Simulation summary

Compound & Space group & System & Functional & Remark & Result & measured \\
\hline
BiFeCaSrO$_6$ & F$\bar{4}$3m & - & PBE & - & magnetic moment per atom 0.29 μB/atom & - \\
ZrHfO4 & P21/c & -2.25% uniaxial strain along [001], other dimensions held & PBEsol & without LO-TO splitting & ω$_{max}$(Γ) 803 cm-1 & - \\
PtZrS$_4$ & P3m1 & - & MACE-MPA-0+D3(BJ) (machine-learned potential) & - & elastic stiffness c44 6.64 GPa; Poisson's ratio (Voigt–Reuss–Hill average) 0.300 & - \\
Fe$_3$Mn & Pmm2 & - & PW91 & - & N(E) within ~0.2 eV of E$_F$ 1.111 states/eV per atom; average Fermi velocity 3.079 10⁵ m/s & - \\
Pb4S2SeTe & P2/m & -1.5% biaxial strain in the (001) plane & optB88-vdW & - & theoretical E$_{gap}$ 0.24 eV & - \\
ruthenium & - & at 6 gigapascals & LDA & - & mean atomic volume 12.9 Å^3/atom & Ru (P63/mmc) at ambient pressure: volume 13.57 Å³/atom (diffraction) \\
PbMgF$_6$ & P4/mmm & at 4.5 gigapascals & r²SCAN & - & dilatation ΔV/V -5.848 % & - \\
NaCl-type thulium nitride & - & - & SevenNet-l3i5 (machine-learned potential) & - & mean atomic volume 13.9 Å^3/atom & volume 13.90 Å³/atom (diffraction) \\
SnSrS$_3$ & R3m & at 1 gigapascals & PBE & - & unit cell dimension a 4.051 angstrom; lattice parameter c 25.53 angstrom; density 4.155 g/cc; mean NN distance 2.753 angstrom; shortest Sn–neighbor distance in the first coordination shell 2.646 angstrom; largest Sn–ligand distance in the first coordination shell 2.852 angstrom & - \\
RuSi & P213 & on the lattice of CoSi & PET-OMat-S (machine-learned potential) & - & longitudinal acoustic velocity (polycrystalline average) 8.723 km/s; transverse sound velocity v$_t$ of the polycrystalline aggregate 4.248 km/s; Θ$_D$ (elastic) 641.7 K & - \\
Li2PdO2 & Immm & +3% biaxial strain in the (100) plane & LDA & - & theoretical E$_g$^dir 1.531 eV & - \\
SnZrNbO$_6$ & P3m1 & - & WC & doubtful: it includes the strain energy of another functional's geometry & formation enthalpy -2.65 eV atom⁻¹ & - \\
Sn$_3$Si$_5$ & Amm2 & - & PBEsol & - & formation enthalpy 0.15 eV atom⁻¹ & - \\
AlGa$_2$PAs$_2$ & Imm2 & under biaxial strain of +1% in the (001) plane, other dimensions fixed & PBE & doubtful & total (electronic + ionic) dielectric constant 14.2 & - \\
TiZrHfN$_3$ & P3m1 & under biaxial strain of +1.6% in the (0001) plane & MACE-MPA-0 (machine-learned potential) & - & mean atomic volume 11.4 Å^3/atom & - \\
SnPb3Se2Te2 & C2/m & - & PET-OMAD-S (machine-learned potential) & - & Hill-averaged shear modulus G$_H$ 22.43 GPa; Hill-averaged Young's modulus 57.53 GPa; Poisson's ratio (Voigt–Reuss–Hill average) 0.282; longitudinal acoustic velocity (polycrystalline average) 3.058 km/s; transverse sound velocity v$_t$ of the polycrystalline aggregate 1.685 km/s; Θ$_D$ (elastic) 179.3 K & - \\
SnAgAuPd & R$\bar{3}$m & - & r²SCAN & - & N(E) within ~0.2 eV of E$_F$ 0.316 states/eV per atom & - \\
PtPdS$_2$ & R3m & - & optB88-vdW & - & B$_0$ 65 GPa & - \\
Ba2SnTiO6 & P4/mmm & +1.5% shear strain between [100] and [001] & optB88-vdW & - & theoretical E$_g$^dir 2.518 eV & - \\
Zn$_5$Er & P6/mmm & under uniaxial strain of -1.5% in the [0001] direction & PBEsol & doubtful & N(E) within ~0.2 eV of E$_F$ 2.961 states/eV per atom & - \\
CrRbCs$_2$F$_7$ & Cmmm & - & PBE+U & - & magnetic moment per atom 0.18 μB/atom & - \\
TiSi$_6$C$_7$ & R3m & ε = +1.5% along [0001], all other strain components zero & rSCAN & - & conduction-band effective mass 1.04 m0 & - \\
AlInP$_2$ & P$\bar{4}$m2 & under uniaxial strain of +1.6% in the [001] direction & GFN1-xTB (tight binding) & - & mean atomic volume 23.9 Å^3/atom & - \\
Ta$_2$CN & P$\bar{6}$m2 & - & BLYP & - & mean atomic volume 11.6 Å^3/atom & - \\